DFT results

Formula	Space group	Method	Energy of formation [eV per atom]	experimental value
Ga2AlS3Cl3	Pmn2_1	PBE	-1.04	-
Rb2AgFeCl6	I4/m	r²SCAN+rVV10	-1.59	-
ZnBe2N2	P-4m2	r2SCAN	-0.79	-
YPb	I4_1/amd	r2SCAN	-0.67	-
Fe3Ni5Si6B2	P1	r2SCAN	-0.27	-
NaMgF3	Cmcm	HSE06	-3.34	NaMgF3 (Pnma): formation enthalpy = -1702 kJ/mol (powder, 298 K, precipitation calorimetry)
KCoCl3	P4/mmm	r²SCAN+rVV10	-1.50	-
Sc2NiSi2	Immm	r2SCAN	-0.82	-
Rb2Te3	Pmmn	r2SCAN	-0.87	-
Pt2SeS	P-4m2	r2SCAN	-0.45	-
Sr2MnOF5	C2/m	r²SCAN+U	-3.59	-
MgTi2Se4	Fd-3m	r2SCAN	-1.34	-
MnF4	P-1	r²SCAN+U	-2.38	MnF4 (phase not stated): formation enthalpy = -1108 kJ/mol (298 K)
Sc2Os3Al	P6_3/mmc	r2SCAN	-0.49	-
Ra2AcBiO6	Fm-3m	HSE06	-2.27	-
Li3SbS4 (lithium thioantimonate)	P-43m	r2SCAN	-0.97	-
ThPt5Sb	R-3m	r2SCAN	-0.80	-
TaNiB2	Pnma	PBE	-0.64	-
La2AcS4	I-42d	r2SCAN	-2.46	-
CuCrO(AsO4)	C2/c	r²SCAN+rVV10	-1.54	-
Ag2IBr	P3m1	r²SCAN+rVV10	-0.30	-
LuZr2Co	Cmcm	PBEsol	-0.20	-
RaVO3	P6_3/mmc	r²SCAN+U	-2.78	-
SmTlPb2	I4/mmm	r2SCAN	-0.41	-